First-principles data

| Formula | Space group | Case | Functional | Remark | Result | lab value |
|---|---|---|---|---|---|---|
| Ni4Au | C2/m | on the lattice of Pt4Au | HSE06 | - | mean density of states in a window of roughly ±0.2 eV centred on E$_{F}$ 0.328 states/eV per atom; spin polarization near E$_{F}$ -21.05 %; max. atomic spin moment m$_{s}$ 1.025 μ_B | - |
| L10 CoPt | - | +2% strain along [001], no Poisson relaxation | revTPSS | - | mean density of states in a window of roughly ±0.2 eV centred on E$_{F}$ 0.910 states/eV per atom; Fermi-surface average of v$_{F}$ 4.291 10⁵ m/s; spin polarization near E$_{F}$ -58.40 %; max. atomic spin moment m$_{s}$ 1.946 μ_B; elastic strain energy 5.183 meV atom⁻¹; σ$_{uniaxial}$ (tensile > 0) 6.441 GPa | CoPt (P4/mmm): ordered moment 1.7 μB (for Co, on a powder) |
| fluorite-type PtSn2 | Fm-3m | +2% biaxial strain in the (111) plane, other dimensions held | HSE06 | - | mean density of states in a window of roughly ±0.2 eV centred on E$_{F}$ 0.288 states/eV per atom; Fermi-surface average of v$_{F}$ 10.52 10⁵ m/s; elastic strain energy 13.04 meV atom⁻¹; avg. in-plane stress (+ = tension) 4.418 GPa | - |
| TaV$_{2}$W$_{3}$C$_{3}$ | P3m1 | - | rSCAN | - | mean density of states in a window of roughly ±0.2 eV centred on E$_{F}$ 0.385 states/eV per atom | - |
| MoPt2-type VNi$_{2}$ | - | - | vdW-DF3-opt2 | - | mean density of states in a window of roughly ±0.2 eV centred on E$_{F}$ 0.864 states/eV per atom; Fermi-surface average of v$_{F}$ 3.499 10⁵ m/s | - |
| C38-type manganese aluminum germanide | - | - | TM | - | mean density of states in a window of roughly ±0.2 eV centred on E$_{F}$ 0.339 states/eV per atom; spin polarization near E$_{F}$ 22.11 %; max. atomic spin moment m$_{s}$ 2.157 μ_B | ordered moment 1.4 μB (powder, for Mn, neutron diffraction) |
| NbIrAgAl | F$\bar{4}$3m | - | r²SCAN | - | mean density of states in a window of roughly ±0.2 eV centred on E$_{F}$ 0.282 states/eV per atom; Fermi-surface average of v$_{F}$ 1.734 10⁵ m/s | - |
| 1T-palladium diselenide | - | - | r²SCAN | - | mean density of states in a window of roughly ±0.2 eV centred on E$_{F}$ 0.372 states/eV per atom; Fermi-surface average of v$_{F}$ 4.975 10⁵ m/s | - |
| CaLu$_{2}$S$_{3}$ | P$\bar{3}$m1 | - | PBEsol+SOC | - | mean density of states in a window of roughly ±0.2 eV centred on E$_{F}$ 0.307 states/eV per atom | - |
| Hf$_{2}$AlB$_{6}$ | P6/mmm | - | r²SCAN | - | mean density of states in a window of roughly ±0.2 eV centred on E$_{F}$ 0.133 states/eV per atom | - |
| Sr$_{2}$AgAuPd$_{2}$Si$_{4}$ | C222 | - | HSE06 | - | mean density of states in a window of roughly ±0.2 eV centred on E$_{F}$ 0.309 states/eV per atom; G$_{H}$ 47.73 GPa; polycrystalline Young's modulus (Hill) 122.6 GPa; ν (Hill average) 0.284; longitudinal sound speed in the polycrystalline material 4.768 km s⁻¹; polycrystalline transverse sound velocity 2.618 km s⁻¹ | - |
| AgCu | P6$_{3}$/mmc | - | LDA | - | mean density of states in a window of roughly ±0.2 eV centred on E$_{F}$ 0.261 states/eV per atom; Fermi-surface average of v$_{F}$ 8.185 10⁵ m/s | - |
| ordered Sn$_{0.5}$Ge$_{1.5}$Pb$_{3}$ | I$\bar{4}$m2 | - | r²SCAN+rVV10+SOC | - | mean density of states in a window of roughly ±0.2 eV centred on E$_{F}$ 0.141 states/eV per atom | - |
| dihafnium nitride (Hf$_{2}$N) | P$\bar{3}$m1 | - | LDA | - | mean density of states in a window of roughly ±0.2 eV centred on E$_{F}$ 0.834 states/eV per atom; Fermi-surface average of v$_{F}$ 3.009 10⁵ m/s | - |
| V$_{5}$Cu | Cmmm | - | r²SCAN+SOC | - | mean density of states in a window of roughly ±0.2 eV centred on E$_{F}$ 1.005 states/eV per atom | - |
| BaLaCuO$_{4}$ | I4mm | - | r²SCAN+D4 | - | mean density of states in a window of roughly ±0.2 eV centred on E$_{F}$ 0.269 states/eV per atom | - |
| CdWN$_{2}$ | P6$_{3}$mc | - | BEEF-vdW | - | mean density of states in a window of roughly ±0.2 eV centred on E$_{F}$ 0.193 states/eV per atom | - |
| Zn$_{3}$Al | R$\bar{3}$m | in the Au$_{3}$Al lattice | HSE06 | doubtful | mean density of states in a window of roughly ±0.2 eV centred on E$_{F}$ 0.248 states/eV per atom; Fermi-surface average of v$_{F}$ 11.35 10⁵ m/s | - |
| Ta$_{3}$In | P4/mmm | - | WC | - | mean density of states in a window of roughly ±0.2 eV centred on E$_{F}$ 0.563 states/eV per atom; Fermi-surface average of v$_{F}$ 3.567 10⁵ m/s | - |
| Mg3Zn2Sn | P4/mmm | - | r²SCAN+SOC | - | mean density of states in a window of roughly ±0.2 eV centred on E$_{F}$ 0.358 states/eV per atom | - |
| TiNbCN | P-3m1 | - | optB88-vdW | - | mean density of states in a window of roughly ±0.2 eV centred on E$_{F}$ 0.405 states/eV per atom | - |
| Rh$_{2}$Co$_{3}$Ni | C2/m | +1% axial strain in the [001] direction | LDA | - | mean density of states in a window of roughly ±0.2 eV centred on E$_{F}$ 1.508 states/eV per atom; spin polarization near E$_{F}$ -16.96 %; max. atomic spin moment m$_{s}$ 1.716 μ_B | - |
| IrCuAl$_{2}$ | Fm$\bar{3}$m | - | r²SCAN+rVV10 | - | mean density of states in a window of roughly ±0.2 eV centred on E$_{F}$ 0.344 states/eV per atom; Fermi-surface average of v$_{F}$ 8.510 10⁵ m/s | - |
| PdNiSi$_{2}$ | Pmm2 | - | optB88-vdW | - | mean density of states in a window of roughly ±0.2 eV centred on E$_{F}$ 0.302 states/eV per atom; Fermi-surface average of v$_{F}$ 6.170 10⁵ m/s | - |
| EuIrGe2 | R-3m | - | WC | - | mean density of states in a window of roughly ±0.2 eV centred on E$_{F}$ 0.993 states/eV per atom; Fermi-surface average of v$_{F}$ 2.513 10⁵ m/s; spin polarization near E$_{F}$ 53.00 %; max. atomic spin moment m$_{s}$ 6.579 μ_B | - |
| Bi$_{3}$Sb$_{2}$Se | P$\bar{3}$m1 | - | BEEF-vdW | - | mean density of states in a window of roughly ±0.2 eV centred on E$_{F}$ 0.688 states/eV per atom | - |
| MgPtPd$_{2}$ | P4/mmm | (001) in-plane biaxial strain of -1% | HSE12s | - | mean density of states in a window of roughly ±0.2 eV centred on E$_{F}$ 0.619 states/eV per atom; Fermi-surface average of v$_{F}$ 5.108 10⁵ m/s; elastic strain energy 1.151 meV atom⁻¹; avg. in-plane stress (+ = tension) -1.354 GPa | - |
| HgSbP | Cm | - | LDA | - | mean density of states in a window of roughly ±0.2 eV centred on E$_{F}$ 0.139 states/eV per atom | - |
| MnPt$_{5}$ | Cmmm | - | r²SCAN | - | mean density of states in a window of roughly ±0.2 eV centred on E$_{F}$ 0.775 states/eV per atom; spin polarization near E$_{F}$ 21.03 %; max. atomic spin moment m$_{s}$ 4.165 μ_B | - |
| WTaRuNi | Pmmm | in the WMoRuNi lattice | LDA | - | mean density of states in a window of roughly ±0.2 eV centred on E$_{F}$ 0.694 states/eV per atom; Fermi-surface average of v$_{F}$ 5.154 10⁵ m/s; max. atomic spin moment m$_{s}$ 0.000 μ_B | - |
| NbNiSi | P-62m | - | HSE12s+SOC | - | mean density of states in a window of roughly ±0.2 eV centred on E$_{F}$ 0.470 states/eV per atom | - |
| tungsten oxytribromide (WOBr$_{3}$) | C2/m | - | HSE06 | - | mean density of states in a window of roughly ±0.2 eV centred on E$_{F}$ 0.453 states/eV per atom | - |